DFT results

Formula & Symmetry & System & Method & Remark & Result & observed \\
\hline
Sc2GaC2 & I4/mmm & - & PET-OMAD-S (machine-learned potential) & without LO-TO splitting & ω_max(Γ) 687 cm^-1 & - \\
hexagonal close-packed Lu & - & - & LDA (VWN) & - & theoretical band gap 0.00 eV & band gap = 0 eV (a metal, no gap) \\
InGaNSb & R3m & - & r²SCAN & without LO-TO splitting & ω_max(Γ) 550 cm^-1 & - \\
cubic BaCl2 & Fm-3m & - & GGA-PBEsol & doubtful & direction-averaged CLTE at 300 K 21.81 ppm/°C & - \\
T2-MgAl2C2 & P-3m1 & -1.6% biaxial strain in the (11-20) plane & PBE+D3(BJ) & - & CBM effective mass 0.36 m₀ & - \\
AuPd2In & P-3m1 & - & PET-MAD-S 1.6 (machine-learned potential) & - & Hill-averaged shear modulus G_H 34.29 GPa; Young's modulus E in the Hill approximation 94.07 GPa; elastic stiffness coefficient c11 136.3 GPa; elastic stiffness coefficient c12 99.58 GPa; elastic stiffness coefficient c13 109.2 GPa; elastic stiffness coefficient c33 237.0 GPa & - \\
HfTaN2 & P-6m2 & - & r²SCAN & - & in-plane ρλ product 19.78 10⁻¹⁶ Ω m²; c-axis resistivity–mean free path product 8.207 10⁻¹⁶ Ω m² & - \\
GaAl2P3 & P3m1 & - & GGA-PBEsol & - & Hill-averaged shear modulus G_H 47.91 GPa; Young's modulus E in the Hill approximation 121.2 GPa; elastic stiffness coefficient c11 159.0 GPa; elastic stiffness coefficient c12 54.24 GPa; elastic stiffness coefficient c13 44.69 GPa & - \\
AlSb & - & [111] axis strained uniaxially by +0.75% & PET-OMat-S (machine-learned potential) & - & average volume per atom 30.4 Å³ per atom & unstrained AlSb (F-43m): volume = 28.86 Å³/atom (diffraction) \\
Al2PSb & P3m1 & -3% biaxial strain in the (0001) plane & PBE+D3(BJ) & - & average volume per atom 23.3 Å³ per atom & - \\
cristobalite-type BPO4 & - & - & GGA-PBEsol & - & theoretical smallest direct gap 7.543 eV & - \\
antiperovskite Ni3CdN & - & - & GGA-PBE & - & mean density of states in a window of roughly ±0.2 eV centred on E_F 0.635 states/eV per atom & - \\
LuBS3 & R-3c & - & HSE06@PBE & - & theoretical band gap 3.25 eV & - \\
Al3BN2P2 & P-4m2 & - & r²SCAN & doubtful & directionally averaged hole effective mass (harmonic mean) 0.437 m₀ & - \\
WSiC2 & R3m & - & r²SCAN & - & lattice constant a 3.100 Å; cell parameter along the c axis 16.75 Å; volumetric mass density 8.432 g cm⁻³; mean NN distance 1.930 Å & - \\
CuPd3 & Pm-3m & - & PET-OMAD-S (machine-learned potential) & - & average volume per atom 13.8 Å³ per atom & - \\
AuCu2In & P3m1 & at the lattice parameters of AuAg2In & GGA-PBEsol & doubtful & mean Fermi speed 9.325 10⁵ m/s & - \\
cubic ZrN & - & - & GGA-PBEsol & - & average volume per atom 11.8 Å³ per atom & volume = 11.99 Å³/atom (diffraction) \\
VRuN & P4/nmm & - & PET-OMAD-S (machine-learned potential) & - & average volume per atom 10.2 Å³ per atom & - \\
ε-TiH2 & - & - & GGA-PBEsol & - & conduction-electron mean free path at 300 K 7.293 nm & - \\
AlB2-type LuB2 & - & - & PET-OMAD-S (machine-learned potential) & - & Hill-averaged shear modulus G_H 135.2 GPa; Young's modulus E in the Hill approximation 323.9 GPa; elastic stiffness coefficient c11 407.0 GPa; elastic stiffness coefficient c12 51.72 GPa; elastic stiffness coefficient c13 123.2 GPa; elastic stiffness coefficient c33 224.9 GPa & - \\
hexagonal WC & P-6m2 & at 7.5 GPa & DFT-LDA & - & average volume per atom 10.0 Å³ per atom & WC (P-6m2) at ambient pressure: volume = 10.32 Å³/atom (diffraction) \\
NbRuN & P4/nmm & - & GGA-PBEsol & without LO-TO splitting & ω_max(Γ) 581 cm^-1 & - \\
MoTaCN & P4/mmm & - & GGA-PBEsol & without LO-TO splitting & ω_max(Γ) 570 cm^-1 & - \\